HSE06 run on cesium scandium silver fluoride (Cs2ScAgF6) (Fm-3m) finished: calculated VBM–CBM gap = 5.68 eV
HSE12s run on copper niobium oxide (CuNbO3) (P21/c), (001) in-plane biaxial strain of +2%, no out-of-plane cell relaxation finished: calculated VBM–CBM gap = 2.19 eV; vs measured: unstrained CuNbO3 (C2/m): band gap = 1.89 eV (powder, diffuse reflectance)
HSE12s run on MoCo7 intermetallic (P-6m2) (remark: doubtful: the cell isn't fully relaxed) finished: calculated VBM–CBM gap = 0.00 eV
r2SCAN+D3(BJ) run on PbF4 (C2/c) finished: calculated VBM–CBM gap = 2.13 eV
HSE06 run on copper beryllium selenide (CuBeSe2) (I-42d) finished: calculated VBM–CBM gap = 0.00 eV
vdW-DF3-opt2 run on Ag2MgSiS2Se2 (C2) finished: calculated VBM–CBM gap = 1.05 eV
r2SCAN run on Y2Pt4ZnAl3 intermetallic (P-4m2) finished: calculated VBM–CBM gap = 0.00 eV
MN12-SX run on InGa5Sb3As3 (Pmm2) finished: calculated VBM–CBM gap = 0.00 eV
PBEsol+DMFT run on iron nickel palladium antimonide (FeNi4PdSb) (P4/mmm), using the FePt4PdSb cell parameters finished: calculated VBM–CBM gap = 0.00 eV
HSE06+D3(BJ) run on C12H12Br4CuN2 (P-1), +1.6% biaxial strain in the (100) plane (remark: doubtful: a missing or small moment may come from starting with too little spin, or none) finished: calculated VBM–CBM gap = 0.00 eV
HSE12 run on SbAlB2P4 (P3m1), on the lattice of GaAlB2P4 finished: calculated VBM–CBM gap = 0.00 eV
r2SCAN run on β-RbCrCl3 finished: calculated VBM–CBM gap = 0.79 eV